InGaS2, nanosheet, on the lattice of InGaSe2 by HSEsol -> computed electronic band gap 1.72 eV
La2TaAsO8 [No. 8] by r2SCAN -> computed lowest direct bandgap 3.416 eV
Au2TiMoO6 [No. 123] by PBE (remark: without LO-TO splitting) -> highest Γ-point phonon frequency 709 cm⁻¹
KYS2 [No. 166], +3% uniaxial strain along [1-100], other dimensions held by PBE -> ΔE vs. the undeformed cell 6.165 meV per atom, axial stress under uniaxial loading (tensile positive) 2.537 GPa
MgI2O6 [P21], +6.75% shear strain between [010] and [001] by LDA -> computed lowest direct bandgap 3.199 eV
Cd4S3Te [No. 8], at 4 GPa by HSE06@PBE -> computed lowest direct bandgap 1.244 eV
Mn2STe [P21/m], -2.4% uniaxial strain along [001], other dimensions held by SevenNet-0 (machine-learned potential) -> ΔE vs. the undeformed cell 3.291 meV per atom, axial stress under uniaxial loading (tensile positive) -2.163 GPa
ZrMo2O8 [No. 164], -1.5% biaxial strain in the (0001) plane by PBE+D3(BJ) -> ε(0) 11.5
α-cristobalite GeO2 [P41212], +2% biaxial strain in the (001) plane, other dimensions held by PBEsol -> computed lowest direct bandgap 3.001 eV; vs measured: unstrained GeO2 (rutile, P42/mnm): band gap 4.68 eV (10 K, optical absorption)
antiperovskite Cr3GaN [No. 221] by PBEsol -> unit cell dimension a 3.777 Å, ρ_calc 7.385 g/cm3, average nearest-neighbor distance 2.045 Å; vs measured: a = 3.868 Å (cubic)
thortveitite-type Y2Si2O7 by HSE06@PBE -> computed electronic band gap 6.69 eV
CdZn3O4 [No. 8], -1% uniaxial strain along [100] by GLLB-SC -> hole effective mass (harmonic mean over directions) 0.612 mₑ
Li2TlAl [Fm-3m] by PET-MAD-S 1.6 (machine-learned potential) -> G_VRH 23.25 GPa, Young's modulus E in the Hill approximation 57.30 GPa, elastic tensor component C11 43.96 GPa, elastic tensor component C12 31.49 GPa, elastic tensor component C44 51.38 GPa, Voigt-Reuss-Hill Poisson ratio ν_VRH 0.232
RuFeNiSi6 [No. 44] by MACE-MPA-0 (machine-learned potential) -> cell volume per atom 13.7 Å^3/atom
GeS [No. 194] by PW91 -> N(E) within ~0.2 eV of EF 0.126 states/eV per atom
MgGeN2 [P3m1] by PBE+D3(BJ) -> computed electronic band gap 0.16 eV; vs measured: MgGeN2 (Pna21): band gap 4.28 eV (film, optical transmittance)